Computed values

Q: What does DFT-PBE give for ordered Ge0.5Si0.5O2(010) surface [Cmmm] (thickness t = 12.3 Å)?
A: The calculated VBM–CBM gap is 1.99 eV.

Task: estimate the DFT-PBE result for anatase titanium(IV) oxide(110) surface [I4_1/amd] (thickness t = 12.0 Å).
Answer: calculated VBM–CBM gap 2.18 eV
In the lab, bulk TiO2 (anatase, I41/amd) shows a band gap of 3.14 eV (powder, single-beam photoacoustic spectroscopy).

Task: estimate the revPBE result for w-boron nitride.
Answer: calculated VBM–CBM gap 5.24 eV
In experiments on BN (phase not stated), the band gap is 6.4 eV (300 K, indirect).

Q: What does DFT-PBE give for silicon(IV) selenide(110) surface [I-42d] (thickness t = 8.5 Å)?
A: The calculated VBM–CBM gap is 1.86 eV.
In experiments on bulk SiSe2 (phase not stated), the band gap is 2.4 eV.